Relaxed structures from a DFT study of ZnO (P63mc) with Ti on 1.39% of the Zn sites (5.9×10²⁰ cm⁻³); periodic array of neutral dopants, at the undoped r2SCAN lattice

They can include metastable forms, forms that only their symmetry keeps from distorting, and reference structures, such as a clean host or a free molecule. Many lattices were held, and may come from another functional.

A doped cell at another concentration (36 O, 1 Ti and 35 Zn atoms, net moment 0.4 μB), relaxed in r2SCAN on the undoped crystal's lattice:
72
Lattice="9.7064 0 0 4.8532 8.406 0 0 0 10.4233" pbc="T T T"
Zn 6.425 1.9 0.01
Zn 9.736 1.901 0.001
Zn 4.861 4.611 0.011
Zn 11.31 4.628 0.001
Zn 8.086 4.672 0.012
Zn 6.526 7.495 0.011
Zn 9.655 7.496 0.01
O 12.955 7.464 1.861
O 3.235 1.868 1.958
O 6.48 1.855 1.97
O 9.701 1.858 1.961
O 4.852 4.674 1.97
O 8.09 4.67 1.979
O 11.33 4.68 1.961
O 6.467 7.471 1.97
O 9.722 7.471 1.97
Zn 1.626 0.939 2.608
Zn 4.845 0.939 2.61
Zn 8.094 0.97 2.64
Zn 3.235 3.726 2.608
Zn 6.476 3.732 2.611
Zn 9.708 3.735 2.604
Zn 4.901 6.51 2.645
Zn 8.095 6.536 2.611
Zn 11.295 6.516 2.64
O 1.617 0.932 4.578
O 4.854 0.933 4.579
O 8.09 0.918 4.591
O 3.237 3.738 4.578
O 6.47 3.733 4.581
O 9.711 3.733 4.575
O 4.846 6.542 4.594
O 8.091 6.54 4.581
O 11.339 6.545 4.591
Zn 3.235 1.868 5.2
Zn 6.464 1.869 5.205
Zn 9.716 1.871 5.205
Zn 4.854 4.659 5.209
Zn 8.092 4.668 5.196
Zn 11.326 4.661 5.205
Zn 6.481 7.477 5.209
Zn 9.702 7.478 5.205
Zn 12.946 7.47 5.244
O 3.234 1.869 7.179
O 6.469 1.867 7.192
O 9.706 1.868 7.192
O 4.853 4.67 7.197
O 8.088 4.67 7.175
O 11.324 4.67 7.192
O 6.471 7.472 7.197
O 9.706 7.475 7.192
O 12.946 7.469 7.246
Zn 1.625 0.939 7.8
Zn 4.844 0.94 7.801
Zn 8.088 0.96 7.754
Zn 3.235 3.728 7.8
Zn 6.48 3.739 7.795
Zn 9.699 3.741 7.792
Zn 4.879 6.523 7.764
Zn 8.09 6.529 7.795
Zn 11.301 6.526 7.754
O 1.602 0.931 9.784
O 4.853 0.934 9.785
O 8.072 0.853 9.816
O 6.478 3.739 9.781
O 9.696 3.742 9.779
O 3.23 3.751 9.784
O 8.09 6.531 9.781
O 4.795 6.572 9.84
O 11.386 6.593 9.816
Zn 3.227 1.873 10.409
Ti 12.949 7.468 10.397

A doped cell (72 O, 1 Ti and 71 Zn atoms), relaxed in r2SCAN on the undoped crystal's lattice:
144
Lattice="-9.7064 -5.604 0 -9.7064 5.604 0 0 0 -15.6349" pbc="T T T"
Zn -12.996 -3.688 -15.624
Zn -9.652 -3.688 -15.624
Zn -17.727 -0.911 -15.624
Zn -4.922 -0.911 -15.624
Zn -12.956 1.797 -15.624
Zn -9.692 1.797 -15.624
O -1.618 -0.934 -13.814
O -9.711 -3.749 -13.671
O -6.469 -3.735 -13.666
O -14.56 -0.934 -13.676
O -11.324 -0.936 -13.666
O -8.089 -0.934 -13.676
O -4.84 -0.932 -13.671
O -12.933 1.879 -13.671
O -9.715 1.879 -13.671
O -6.472 1.869 -13.666
O -3.23 1.855 -13.671
O -8.102 4.672 -13.671
Zn -8.077 -4.663 -13.009
Zn -11.324 -4.606 -12.982
Zn -16.17 -1.868 -13.022
Zn -12.946 -1.862 -13.022
Zn -9.703 -1.862 -13.022
Zn -6.478 -1.868 -13.022
Zn -3.291 -1.9 -12.982
Zn -14.563 0.928 -13.022
Zn -11.324 0.921 -13.009
Zn -8.085 0.928 -13.022
Zn -4.865 0.941 -13.009
Zn -9.651 3.704 -12.982
O -12.941 -1.875 -11.056
O -9.707 -1.875 -11.056
O -6.465 -1.865 -11.056
O -3.221 -1.86 -11.051
O -14.554 0.938 -11.056
O -8.094 0.938 -11.056
O -1.618 0.917 -11.051
O -9.721 3.744 -11.051
O -6.477 3.739 -11.056
O -8.091 -4.671 -11.047
O -11.324 0.936 -11.047
O -4.851 0.933 -11.047
Zn -9.703 -3.735 -10.403
Zn -6.468 -3.734 -10.418
Zn -17.793 -0.931 -10.403
Zn -14.56 -0.934 -10.423
Zn -11.324 -0.937 -10.418
Zn -8.089 -0.934 -10.423
Zn -4.856 -0.931 -10.403
Zn -1.618 -0.934 -10.368
Zn -12.941 1.864 -10.403
Zn -9.707 1.864 -10.403
Zn -6.474 1.87 -10.418
Zn -3.239 1.869 -10.403
O -9.712 -3.74 -8.435
O -6.473 -3.737 -8.445
O -14.56 -0.934 -8.45
O -11.324 -0.932 -8.445
O -8.089 -0.934 -8.45
O -4.847 -0.937 -8.435
O -1.618 -0.934 -8.406
O -12.941 1.875 -8.435
O -9.707 1.875 -8.435
O -6.469 1.867 -8.445
O -3.23 1.864 -8.435
O -8.095 4.667 -8.435
Zn -11.324 -4.665 -7.789
Zn -8.088 -4.67 -7.816
Zn -12.942 -1.866 -7.823
Zn -9.706 -1.866 -7.823
Zn -6.473 -1.869 -7.823
Zn -3.239 -1.87 -7.789
Zn -14.562 0.932 -7.823
Zn -11.324 0.933 -7.816
Zn -8.087 0.932 -7.823
Zn -4.854 0.934 -7.816
Zn -9.702 3.734 -7.789
Zn -6.469 3.735 -7.823
O -8.089 -4.67 -5.835
O -12.943 -1.869 -5.843
O -9.705 -1.869 -5.843
O -6.471 -1.867 -5.843
O -3.236 -1.868 -5.802
O -14.558 0.934 -5.843
O -11.324 0.934 -5.835
O -8.09 0.934 -5.843
O -4.853 0.934 -5.835
O -1.618 0.934 -5.802
O -9.706 3.736 -5.802
O -6.471 3.737 -5.843
Zn -12.953 -3.727 -5.221
Zn -9.696 -3.727 -5.221
Zn -6.467 -3.734 -5.233
Zn -17.782 -0.929 -5.221
Zn -14.56 -0.934 -5.233
Zn -11.324 -0.938 -5.233
Zn -8.089 -0.934 -5.233
Zn -4.866 -0.929 -5.221
Zn -1.618 -0.934 -5.208
Zn -12.944 1.854 -5.221
Zn -9.704 1.854 -5.221
Zn -6.475 1.87 -5.233
O -12.945 -3.733 -3.221
O -9.704 -3.733 -3.221
O -6.47 -3.736 -3.248
O -17.791 -0.933 -3.221
O -14.56 -0.934 -3.247
O -11.324 -0.935 -3.248
O -8.089 -0.934 -3.247
O -4.857 -0.933 -3.221
O -1.618 -0.934 -3.177
O -12.943 1.864 -3.221
O -9.705 1.864 -3.221
O -6.471 1.868 -3.248
Zn -11.324 -4.642 -2.694
Zn -3.259 -1.882 -2.694
Zn -9.682 3.722 -2.694
Zn -8.076 -4.663 -2.629
Zn -12.943 -1.852 -2.633
Zn -9.706 -1.852 -2.633
Zn -6.485 -1.875 -2.633
Zn -14.573 0.926 -2.633
Zn -11.324 0.92 -2.629
Zn -8.076 0.926 -2.633
Zn -4.865 0.941 -2.629
Zn -6.457 3.729 -2.633
O -8.103 -4.678 -0.641
O -12.932 -1.868 -0.645
O -9.716 -1.868 -0.645
O -6.466 -1.877 -0.645
O -3.136 -1.811 -0.59
O -1.618 0.819 -0.59
O -14.565 0.943 -0.645
O -8.084 0.943 -0.645
O -4.839 0.926 -0.641
O -11.324 0.951 -0.641
O -6.476 3.727 -0.645
O -9.806 3.793 -0.59
Zn -6.477 -3.74 -0.001
Zn -14.56 -0.934 -0.014
Zn -11.324 -0.927 -0.001
Zn -8.089 -0.934 -0.014
Ti -1.618 -0.934 -0.019
Zn -6.464 1.864 -0.001
